compound; space group; system; method; volume [Å³ per atom]; observed
diamond-cubic Ge; Fd-3m; -; PBE; 24.2; volume 22.63 Å³/atom (diffraction)
WC-type NbN; P-6m2; -; PBEsol; 10.6; volume 10.44 Å³/atom (diffraction)
Si; I-43m; P = 0.5 GPa; PBE; 22.3; Si (Fd-3m) at ambient pressure: volume 20.02 Å³/atom (diffraction)
CuIn2; Amm2; at 2 GPa; PBE; 22.1; -
SiGe; Cm; -; PBE; 22.0; -
orthorhombic NiSi; Pnma; P = 4 GPa; r2SCAN; 11.6; NiSi (Pnma) at ambient pressure: volume 12.09 Å³/atom (diffraction)
Sc2GaN3; Immm; at 10 GPa; PBE; 10.5; -
Ag2PbO2; C2/c; +3% biaxial strain in the (001) plane; CHGNet 0.3.0 (machine-learned potential); 18.9; unstrained Ag2PbO2 (C2/c): volume 17.30 Å³/atom (diffraction)
LaNiHgSi; Cmmm; +1% equibiaxial strain in (001); PET-OMat-S (machine-learned potential); 21.0; -
B2 ScRu; Pm-3m; -; PET-OMAD-S (machine-learned potential); 15.8; volume 16.43 Å³/atom (diffraction)
InGaAlAs3; P3m1; -; PBE; 25.6; -
KAg2Cl3; Immm; -; SevenNet-l3i5 (machine-learned potential); 25.1; -
W3MoSe8; Imm2; +0.5% equibiaxial strain in (001); CHGNet 0.3.0+D3(BJ) (machine-learned potential); 20.1; -
BeCd2HgSe4; Pmm2; -; WC; 25.1; -
CSi7; Cm; -; PBEsol; 17.2; -
monoclinic HfO2; P21/c; +0.5% biaxial strain in the (010) plane; PBEsol; 11.5; unstrained HfO2 (P21/c): volume 11.53 Å³/atom (diffraction)
Nowotny–Juza LiZnP; -; uniaxial strain ε = +0.5% along [001]; PET-OMat-S (machine-learned potential); 15.9; unstrained LiZnP (F-43m): volume 16.08 Å³/atom (diffraction)
In2Al4As4BiP; P3m1; P = 4.5 GPa; SevenNet-l3i5 (machine-learned potential); 24.7; -
AuAg2In; Fm-3m; P = 6 GPa; WC; 17.2; -
TiAs; P63/mmc; uniaxial strain ε = -1.5% along [1-100]; PET-MAD-S 1.6 (machine-learned potential); 17.2; -
Cd3F2Br4; I4/mmm; P = 4.5 GPa; PBE; 27.8; -
CdZnSSe; P3m1; -1.2% equibiaxial strain in (0001); Stillinger-Weber (force field); 23.4; -
Fe3Co2Ni; Cmmm; -; MACE-MPA-0 (machine-learned potential); 11.7; -
Mg2Hg2Se3Te; Cm; -; PET-MAD-S 1.6 (machine-learned potential); 29.6; -
Pt3PdGe4; Pm; +1% uniaxial strain along [010]; PET-OMAD-S (machine-learned potential); 16.1; -
CoNi3Si8; Pmmm; +1% equibiaxial strain in (001); r2SCAN; 12.9; -
InGaTe2; P-6m2; -; PBE+D3(BJ); 32.3; -
NiPtAg2Ru4; P4/mmm; -; PET-OMat-S (machine-learned potential); 14.8; -
K2LiFeP2; Ibam; -; PBE; 22.2; -
NaCu4Se3; P4/mmm; -; PBE; 19.0; -
Li5ClBr4; I4/mmm; -; SevenNet-l3i5 (machine-learned potential); 20.3; -
MgCd4O5; P63mc; -; PBEsol; 15.4; -